Calculated properties

formula & symmetry & case & method & volume [Å³ per atom] & experiment \\
\hline
CaAgP & No. 62 & - & r2SCAN & 20.0 & CaAgP (P-62m): volume 19.93 Å³/atom (diffraction) \\
CuFeVO5 & C2/c & - & r²SCAN+U & 11.7 & - \\
PtCd3Zn & Cmcm & - & r2SCAN & 22.7 & - \\
BaP3 & C2/m & - & r²SCAN+rVV10 & 24.2 & - \\
Mg2NiTaO6 & No. 146 & - & r²SCAN+U & 10.3 & - \\
KZrS2 & R-3m & - & r2SCAN & 22.5 & - \\
U3Bi2N2 & No. 139 & - & PBE & 21.8 & - \\
CuI2 & C2/m & - & r²SCAN+D4 & 34.2 & - \\
MnZnSb & No. 11 & - & r²SCAN+rVV10 & 18.5 & - \\
Ca2Er2Mg3 & No. 139 & - & PBE & 30.1 & - \\
SiO2 & R32 & - & r2SCAN & 19.1 & SiO2 (P3221): volume 13.03 Å³/atom (diffraction) \\
C2H2NI & No. 8 & - & r²SCAN+D4 & 16.3 & - \\
Sc2IrHg & No. 225 & - & PBE & 19.1 & - \\
Ni4B3 & No. 15 & - & r2SCAN & 8.3 & volume 8.52 Å³/atom (diffraction) \\
Ba3Sn3O8(OH)2 & No. 6 & - & r²SCAN+rVV10 & 13.4 & - \\
LiMn2AsO6 & No. 1 & - & r²SCAN+U & 10.0 & - \\
ScRuZn2 & No. 225 & - & r2SCAN & 15.1 & - \\
CrN & No. 194 & non-spin-polarized & PBE & 8.1 & CrN (Fm-3m): volume 8.92 Å³/atom (diffraction) \\
KCoAsO4 & No. 148 & - & r2SCAN & 14.9 & - \\
NaRa3Os2O9 & No. 164 & - & r2SCAN & 14.4 & - \\
V(BF4)F & C2/c & - & r²SCAN+U & 13.1 & - \\
NaSc2Ti2O4 & No. 164 & - & r2SCAN & 11.7 & - \\
Mg(NO3)2 & No. 205 & - & r²SCAN+rVV10 & 11.7 & - \\
LaRhGe & No. 198 & - & r2SCAN & 22.7 & - \\